Computed values

V$_4$SiSe$_8$ in F$\bar{4}$3m, cubic by HSE => magnetization M 0.36 μB per atom
Ag$_3$PS$_4$ in Pmn2$_1$, orthorhombic by r²SCAN => lattice parameter along the a axis 7.635 Å, unit-cell edge length b 6.910 Å, unit cell dimension c 6.510 Å; vs experiment: a = 7.638, b = 6.853, c = 6.498 Å (single crystal, 296 K, single-crystal XRD, on the paper's own axes)
indium bismuth oxide (InBiO$_2$) in R$\bar{3}$m, rhombohedral by GGA-PBEsol => electronic density of states near the Fermi level (within about 0.4 eV) 0.142 states/eV per atom
intermetallic Ti$_2$Co$_3$Al in Cmmm, orthorhombic, substitutional tantalum impurity at the titanium site (TaTi), substituted fraction x = 1/8 by MACE-MPA-0 (machine-learned potential) => energy of substitution 0.64 eV
MgTl$_2$SiTe$_4$ in I$\bar{4}$2m, tetragonal, (1 0 0) slab, 12.5 Å slab by HSE => computed E$_g$^dir 1.393 eV
Zn4Se3Te in I-42m, neutral Zn-on-Te antisite, 32-atom cell by r²SCAN (remark: doubtful: the moment doesn't fit the electron count, so bands are partly filled on this k-mesh) => M$_{tot}$ per cell 1.778 μ_B, maximum local spin moment 0.197 μ_B
ordered W$_{0.75}$Mo$_{0.25}$Si$_2$ in P4/mmm, tetragonal, neutral molybdenum-on-tungsten antisite (MoW) (site 2 of 2), pure-element reservoirs, 48-atom supercell by BEEF-vdW (remark: doubtful: it includes the strain energy of another functional's geometry) => formation energy E$_f$ -0.49 eV
NaAuO2 in Cmcm, (100) surface, 7.2 Å film by GGA-PBEsol => γ$_{surf}$ 0.23 J/m^2
ordered Hf$_{0.25}$Zr$_{0.75}$N in P4/mmm, tetragonal by r²SCAN => lattice parameter along the a axis 3.234 Å, unit cell dimension c 9.137 Å, ρ 8.832 g/cc, average nearest-neighbor distance 2.267 Å, minimum nearest-neighbour distance 2.251 Å
intermetallic TiRhCu in I4mm, tetragonal, (1 1 0) slab, 11.1 Å slab by r2SCAN+SOC (remark: doubtful: it includes the strain energy of another functional's geometry) => γ$_{surf}$ 1.96 J/m^2
intermetallic CoPdNi$_2$ in P4/mmm, tetragonal, (1 1 0) slab, 9.1 Å slab by vdW-DF2 => magnetization M 0.85 μB per atom
Be2HgZnTeSe3 in Cm by r²SCAN => average electron effective mass 0.15 m₀
Co2B in I4/mcm, P substituting for B, 1 in 8 by LDA => electronic density of states near the Fermi level (within about 0.4 eV) 1.116 states/eV per atom, spin polarization near the Fermi level -35.82 %, M$_{tot}$ per cell 10.79 μ_B, maximum local spin moment 0.784 μ_B
RhCoCu2Al6 in P3m1 by HSE => computed band gap E$_g$ 0.00 eV
yttrium scandium aluminum nitride (Y$_2$Sc$_2$AlN$_5$) in C2/m, monoclinic, (1 0 0) slab, 9.4 Å slab by r²SCAN => work function 2.84 eV
Ga7P3As4 in R3m, neutral As-on-Ga antisite (site 1 of 7), 42-atom cell, from the pure elements by r²SCAN => formation energy E$_f$ 2.57 eV
FeCoPd$_2$AsP in I2$_1$2$_1$2$_1$, orthorhombic by r²SCAN => electronic density of states near the Fermi level (within about 0.4 eV) 0.664 states/eV per atom, shear modulus (VRH average) 51.01 GPa, isotropic Young's modulus in the Voigt–Reuss–Hill (VRH) scheme 139.5 GPa, formation energy referenced to the P$\bar{4}$m2 phases of FeCoPd$_2$P$_2$ and FeCoPd$_2$As$_2$ 27.85 meV/atom, VRH Poisson's ratio 0.368, longitudinal sound speed in the polycrystalline material 5.178 km s⁻¹
radium cobalt fluoride (RaCo$_2$F$_6$) in P$\bar{3}$1m, trigonal, neutral cobalt vacancy (VCo), 27-atom host supercell by TASK => M$_{tot}$ per cell 17 μ_B, maximum local spin moment 3.016 μ_B
silver nickel oxide (AgNiO$_2$) in C2/c, monoclinic, (0 0 1) slab, 7.4 Å slab by HSE => E$_{vac}$ − E$_{VBM}$ 6.06 eV
Nb2MoCo in P4/mmm by PBEsol+DMFT => largest screened d-shell local moment in the paramagnetic phase 0.545 μ_B, largest unscreened (instantaneous) d-shell local moment 1.730 μ_B, quasiparticle mass renormalization 1.559
Ga3AlSe3S in P63mc, Ge substituting for Al, 1 in 6 by HSE06+D3(BJ) => computed largest energy gap near the Fermi level 0.984 eV, computed HOMO-LUMO energy gap ΔE$_{HL}$ 0.000 eV
Y$_8$Bi$_2$TeS$_5$ in Immm, orthorhombic by r²SCAN => ρ 5.900 g/cc, average nearest-neighbor distance 2.852 Å, lattice parameter along the a axis 8.259 Å, unit-cell edge length b 8.269 Å, unit cell dimension c 11.68 Å, Te–neighbour distance averaged over the 6 closest atoms 2.911 Å
K₂RbI₃(100) in Immm, #71, 10.0 Å thick film by LDA => electron affinity χ 2.30 eV
hafnium niobium molybdenum carbide (Hf$_4$NbMoC$_6$) in Amm2, orthorhombic by optB88-vdW => electronic density of states near the Fermi level (within about 0.4 eV) 0.434 states/eV per atom
lanthanum copper oxide (La$_2$Cu$_2$O$_5$) in Pbam, orthorhombic, (1 0 0) slab, 10.8 Å slab by r2SCAN+SOC => γ$_{surf}$ 1.64 J/m^2
Fe$_2$NiGa inverse Heusler alloy, (1 1 0) slab, 4.0 Å slab by r²SCAN => magnetization M 1.52 μB per atom
intermetallic CaMgPd, (100) slab, thickness ≈ 14 Å, Cd substituted for the outermost Mg by HSE => electronic density of states near the Fermi level (within about 0.2 eV) 0.343 states/eV per atom
Hf4NbS10 in C2/m, Cl substituting for S (site 3 of 5), 1 in 30 by LDA (remark: doubtful: the cells may differ in a second way, such as a distortion that only some of them made, so their differences needn't come from the stated change) => electronic density of states near the Fermi level (within about 0.4 eV) 0.232 states/eV per atom
intermetallic RhPt$_2$Cu$_2$Ni$_3$ in C2/m, monoclinic by AM05 => electronic density of states near the Fermi level (within about 0.4 eV) 1.460 states/eV per atom
ordered Mg$_{0.5}$Zn$_{0.5}$Se in I$\bar{4}$2d, tetragonal, (1 1 0) slab, 6.2 Å slab by GGA-PBEsol => electron affinity χ 3.55 eV
intermetallic Sc$_4$Pt$_2$AuAg in R$\bar{3}$m, rhombohedral, (11$\bar{2}$0) slab, 11.7 Å slab by HSE => electronic density of states near the Fermi level (within about 0.2 eV) 0.582 states/eV per atom
magnesium cadmium zinc oxide (MgCd$_2$Zn$_2$O$_5$) in I$\bar{4}$m2, tetragonal, neutral lithium interstitial defect ($\mathrm{Li_{i}}$), pure-element reservoirs, 50-atom supercell by MACE-MPA-0 (machine-learned potential) => formation energy E$_f$ -1.32 eV